DFT results

In the lab, Mg (P63/mmc) at ambient pressure shows a volume of 23.24 Å³/atom (diffraction). With r²SCAN, we obtain for hcp Mg in P63/mmc (at 0.5 GPa) a mean atomic volume of 22.2 Å³ per atom.
Calculations on Pb₂ZrSnO₆ in P4/mmm, No. 123 with PBEsol yield a mean atomic volume of 13.8 Å³ per atom.
In the lab, unstrained CaTiSiO5 (C2/c) shows a volume of 12.44 Å³/atom (diffraction). Calculations on sphene (calcium titanium silicate) in C2/c, No. 15 (+1.5% biaxial strain in the (100) plane) with SevenNet-0 (machine-learned potential) yield a mean atomic volume of 12.2 Å³ per atom.
With PET-OMat-S+D3(BJ) (machine-learned potential), we obtain for ordered In₀.₇₅Ga₀.₂₅Se in P3m1, No. 156 (+2.4% uniaxial strain along [1-100]) a mean atomic volume of 28.5 Å³ per atom.
Calculations on ordered W₀.₈Mo₀.₂N in P6̄m2, No. 187 with PET-MAD-S 1.6 (machine-learned potential) yield a mean atomic volume of 10.1 Å³ per atom.
In the lab, unstrained AuCd (Pm-3m) shows a volume of 18.30 Å³/atom (diffraction). With PBE, we obtain for B2 AuCd in Pm-3m (+0.8% biaxial strain in the (001) plane) a mean atomic volume of 19.5 Å³ per atom.
With MACE-MPA-0 (machine-learned potential), we obtain for Hf2ZrVSi4 in Pmmm (at 12 GPa) a mean atomic volume of 15.1 Å³ per atom.
Calculations on TiWO₅ in Amm2, No. 38 with PBE yield a mean atomic volume of 13.3 Å³ per atom.
Calculations on NbWAl₁₀ in R3̄, No. 148 (-2% uniaxial strain along [0001]) with r²SCAN yield a mean atomic volume of 15.3 Å³ per atom.
In experiments on RuAl (Pm-3m), the volume is 13.39 Å³/atom (diffraction). With r²SCAN+rVV10, we obtain for B2 RuAl in Pm-3m a mean atomic volume of 13.2 Å³ per atom.
Measurements on ZrO2 (P21/c) find a volume of 11.73 Å³/atom (298 K, diffraction). Calculations on orthorhombic-I zirconia with LDA yield a mean atomic volume of 11.4 Å³ per atom.
With LDA, we obtain for Ga₄TeSeS₂ in P3m1, No. 156 (-1% biaxial strain in the (0001) plane) a mean atomic volume of 23.3 Å³ per atom.
With PBE, we obtain for ordered In₀.₅Ga₀.₅N in R3m, No. 160 a mean atomic volume of 13.9 Å³ per atom.
Calculations on HfWO₅ in I4mm, No. 107 with PBE yield a mean atomic volume of 19.6 Å³ per atom.
With LDA, we obtain for ordered Ge₀.₂₅Si₀.₇₅O₂ in Pmmm, No. 47 (at 5 GPa) a mean atomic volume of 8.0 Å³ per atom.
With LDA, we obtain for ordered HgSe₀.₇₅Te₀.₂₅ in P3m1, No. 156 a mean atomic volume of 29.6 Å³ per atom.
With MACE-MPA-0 (machine-learned potential), we obtain for Au₂AgSn₃ in P3̄m1, No. 164 a mean atomic volume of 24.0 Å³ per atom.
With PBE+D3(BJ), we obtain for Ga2TeSe in P3m1 (+1.6% biaxial strain in the (0001) plane) a mean atomic volume of 27.6 Å³ per atom.
Measurements on SnO2 (P42/mnm) find a volume of 11.91 Å³/atom (diffraction). With PBEsol, we obtain for SnO2 in I-42d a mean atomic volume of 21.9 Å³ per atom.
Calculations on ordered NiSn₀.₇₅Si₀.₂₅ in Pm, No. 6 with r²SCAN yield a mean atomic volume of 15.6 Å³ per atom.
Calculations on RuPd₂NiSi₄ in Pm, No. 6 (-1.2% uniaxial strain along [100]) with PBEsol yield a mean atomic volume of 13.5 Å³ per atom.
With PBEsol, we obtain for Ca₃In₃CdPb in R3̄m, No. 166 a mean atomic volume of 27.5 Å³ per atom.
Calculations on CuInAl₄S₈ in R3m, No. 160 (-1.5% biaxial strain in the (11-20) plane) with SevenNet-0 (machine-learned potential) yield a mean atomic volume of 18.5 Å³ per atom.
Calculations on barium manganese arsenide in I4/mmm, No. 139 (at 20 GPa) with PBEsol yield a mean atomic volume of 16.4 Å³ per atom.
Calculations on ordered Sn₀.₁₂₅Si₀.₈₇₅ in Cm, No. 8 with PBEsol yield a mean atomic volume of 21.6 Å³ per atom.
With r²SCAN, we obtain for Ta₃CN₂ in C2/m, No. 12 (-1% uniaxial strain along [100]) a mean atomic volume of 10.8 Å³ per atom.
In experiments on PdHf2 (I4/mmm), the volume is 19.48 Å³/atom (diffraction). Calculations on PdHf₂ in Fm3̄m, No. 225 with PET-MAD-S 1.6 (machine-learned potential) yield a mean atomic volume of 21.8 Å³ per atom.
Calculations on tantalum phosphide in Fm3̄m, No. 225 with r²SCAN yield a mean atomic volume of 16.1 Å³ per atom.
Calculations on ScInGa₂O₆ in R3, No. 146 with MACE-MPA-0 (machine-learned potential) yield a mean atomic volume of 11.2 Å³ per atom.
Calculations on LaPt in Cmcm, No. 63 with PET-OMat-S (machine-learned potential) yield a mean atomic volume of 25.5 Å³ per atom.
With PBEsol, we obtain for Mg₃SSe₂ in I4̄m2, No. 119 a mean atomic volume of 24.9 Å³ per atom.
With PET-OMat-S (machine-learned potential), we obtain for NiCuAl in I4mm, No. 107 (-2% biaxial strain in the (100) plane) a mean atomic volume of 12.0 Å³ per atom.